Measurements on ZnGeAs2 (I-42d) find a band gap of 1.15 eV (chalcopyrite, 300 K). At the evGW0@r2SCAN level, chalcopyrite ZnGeAs2 (I-42d) shows a calculated direct gap Eg,dir of 1.218 eV.
At the DFT-PBEsol level, tetragonal Ba2GeSiN4 (#82) shows a calculated direct gap Eg,dir of 2.555 eV.
At the HSEsol+SOC level, rhombohedral Ga4HgP4Se (#160) shows a calculated direct gap Eg,dir of 1.440 eV.
According to evGW@r2SCAN, Li2HgSnSeTe3 (Cm) (+1.6% uniaxial strain along [010]) has a calculated direct gap Eg,dir of 1.523 eV.
According to HSE12, tetragonal Bi2CdSrCs2 (#115) (keeping the Cs2SrMgBi2 lattice) has a calculated direct gap Eg,dir of 0.883 eV.
At the TASK level, BeCd3Se2Te2 (Cmm2) shows a calculated direct gap Eg,dir of 2.176 eV.
At the DD-RSH-CAM level, rhombohedral Ag3LiNa2C6 (#155) (ε = +2.25% along [11-20], all other strain components zero) shows a calculated direct gap Eg,dir of 4.836 eV.
According to HISS, orthorhombic TiNa2K2Te4 (#21) (+2% equibiaxial strain in (100)) has a calculated direct gap Eg,dir of 2.618 eV, an E_strain of 1.417 meV atom⁻¹ and an avg. in-plane stress (+ = tension) of 0.266 GPa.
Experimentally, unstrained Si (Cmcm) has a smallest direct gap of 1.39 eV (powder, optical absorption edge). At the hybrid DFT (HSE06) level, open-framework silicon (Si24) (+0.5% equibiaxial strain in (010)) shows a calculated direct gap Eg,dir of 1.091 eV, an E_strain of 0.614 meV atom⁻¹ and an avg. in-plane stress (+ = tension) of 0.905 GPa.
At the GW (G0W0@r2SCAN) level, HfIrBi (F-43m) (on the lattice of HfCoBi) shows a calculated direct gap Eg,dir of 1.042 eV.
According to DFT (r2SCAN), trigonal Zn2HgBe3Te6 (#156) has a calculated direct gap Eg,dir of 1.265 eV.
According to DFT (r2SCAN), monoclinic Sn3Se2Te (#11) (keeping the Pb3Se2Te lattice) has a calculated direct gap Eg,dir of 0.409 eV.
At the hybrid DFT (HSE06) level, monoclinic SiSH2 (#8) shows a calculated direct gap Eg,dir of 3.190 eV.
At the hybrid DFT (HSE06) level, orthorhombic In4Cu2SbAsTe4 (#21) shows a calculated direct gap Eg,dir of 0.600 eV and a hole eff. mass (directional harmonic avg.) of 0.129 m_e.
According to r2SCAN+D4, orthorhombic BeCdSSe (#31) (+1.6% equibiaxial strain in (001)) has a calculated direct gap Eg,dir of 2.444 eV.
According to B3PW91, orthorhombic KCO2H (#63) has a calculated direct gap Eg,dir of 6.379 eV.
According to hybrid DFT (HSE06), triclinic BiLi2RbBr3Cl3 (#1) (-0.5% equibiaxial strain in (100)) has a calculated direct gap Eg,dir of 4.565 eV.
According to HSE12, orthorhombic Al4GaAs4Sb (#44) (keeping the InAl4As4Sb lattice) has a calculated direct gap Eg,dir of 1.925 eV.
According to DFT (LDA), rhombohedral BiAlO3 (R3c) (+0.8% biaxial strain in the (11-20) plane) has a calculated direct gap Eg,dir of 2.948 eV.
At the hybrid DFT (HSE06) level, rhombohedral Al7N3Sb4 (#146) (keeping the Ga7N3Sb4 lattice) shows a calculated direct gap Eg,dir of 1.485 eV.
At the hybrid DFT (HSE06) level, HgZn3SeTe3 (R3m) shows a calculated direct gap Eg,dir of 0.715 eV and a hole eff. mass (directional harmonic avg.) of 0.212 m_e.
At the HSE06+D3 level, Y2SSe2 (R-3m) (on the lattice of Bi2SSe2) shows a calculated direct gap Eg,dir of 3.080 eV.
At the hybrid DFT (HSE06) level, rhombohedral AlFe4VSi2 (#166) (-2.25% equibiaxial strain in (10-10)) shows a calculated direct gap Eg,dir of 1.656 eV, an E_strain of 21.23 meV atom⁻¹ and an avg. in-plane stress (+ = tension) of -14.91 GPa.
At the hybrid DFT (HSE06) level, monoclinic SnPb2SrTe4 (#10) shows a calculated direct gap Eg,dir of 0.991 eV.